DFT results

## CoMnO₃(OH) (No. 7)
r2SCAN+U results
calculated E_gap: 1.5 eV

## strontium iodide (No. 62)
vdW-DF3-opt2 results
calculated E_gap: 3.6 eV

## Rb₃YCl₆ (rubidium yttrium chloride) (No. 14)
DD-r2SCANH with spin-orbit coupling results
calculated E_gap: 8.8 eV

## ICl3 (P-1)
HSE06 results
calculated E_gap: 2.6 eV

## delafossite palladium cobaltate (No. 166)
r2SCAN results
calculated E_gap: 0.0 eV
expt.: band gap 0 eV (delafossite, metallic, no gap)

## Mg-Ni-Zn compound MgNiZn₂ (No. 225)
r2SCAN results
calculated E_gap: 0.0 eV

## niobium arsenide (No. 109)
HSE06 results
calculated E_gap: 0.0 eV
expt.: band gap 0 eV (metallic, no gap)

## CsCdAs (cesium cadmium arsenide) (No. 194)
HSEsol results
calculated E_gap: 0.5 eV

## ordered Mg₀.₅Hg₀.₅O (No. 166)
G0W0 with spin-orbit coupling results
calculated E_gap: 3.4 eV

## trigonal cesium antimony bromide (No. 164)
HSE06 results
calculated E_gap: 2.5 eV
expt.: optical gap 2.3 eV (powder)

## Na2ZnO2 (P21/c)
HSE06 results
calculated E_gap: 3.1 eV

## Th3BC (C2/m)
r2SCAN results
calculated E_gap: 0.0 eV

## Li₅Mn₂BiP₂ (lithium manganese bismuth phosphide) (No. 139)
r2SCAN results
calculated E_gap: 0.0 eV

## β-sodium ferrite
HSE06 results
calculated E_gap: 4.7 eV

## K2BaSrAs2 (Pmn21)
DD-RSH-CAM with spin-orbit coupling results
calculated E_gap: 2.1 eV

## Cs₂SiSe₄ (No. 12)
HSE06 results
calculated E_gap: 2.9 eV

## Tl3Hg2F7 (I4/mmm)
HSE06 results
calculated E_gap: 3.6 eV

## ilmenite-type MgGeO3 (R-3)
r2SCAN0 results
calculated E_gap: 7.5 eV
expt.: MgGeO3 (Pbca): optical gap 5.68 eV (polycrystal, 295 K, diffuse reflectance)

## Cs₄BiSbCl₁₂ (No. 160)
HSE06 results
calculated E_gap: 0.7 eV

## half-Heusler ScNiSb (F-43m)
HSE06 results
calculated E_gap: 0.4 eV
expt.: band gap 0.38 eV (Arrhenius fit of resistivity)

## Hf₇Ge₃O₂₀ (No. 1)
r2SCAN results
calculated E_gap: 4.3 eV

## TlPt₂S₃ (thallium platinum sulfide) (No. 164)
HSE06 with spin-orbit coupling results
calculated E_gap: 1.1 eV

## MnSbF₈ (No. 9)
r2SCAN+U+rVV10 results
calculated E_gap: 2.3 eV

## silver diphosphide (No. 14)
DD-r2SCANH with spin-orbit coupling results
calculated E_gap: 1.2 eV

## Ag₂AuCl₄ (silver gold chloride) (No. 65)
HSE06 results
calculated E_gap: 0.5 eV

## KTlTeCl₆ (No. 149)
HSE06 results
calculated E_gap: 2.9 eV

## BaAgTeF (P4/nmm)
HSE06 results
calculated E_gap: 2.5 eV

## Cs3SrTlPb3 (Cmc21)
r2SCAN results
calculated E_gap: 0.8 eV

## full-Heusler Fe₂TaAl
r2SCAN+rVV10 results
calculated E_gap: 0.7 eV

## Mg3BeSe4 (P-43m)
HSE06 results
calculated E_gap: 3.7 eV

## Na₂C₃O₇ (No. 5)
HSE06 results
calculated E_gap: 6.9 eV

## ordered RbMg₀.₅Hg₀.₅F₃ (No. 225)
r2SCAN results
calculated E_gap: 3.8 eV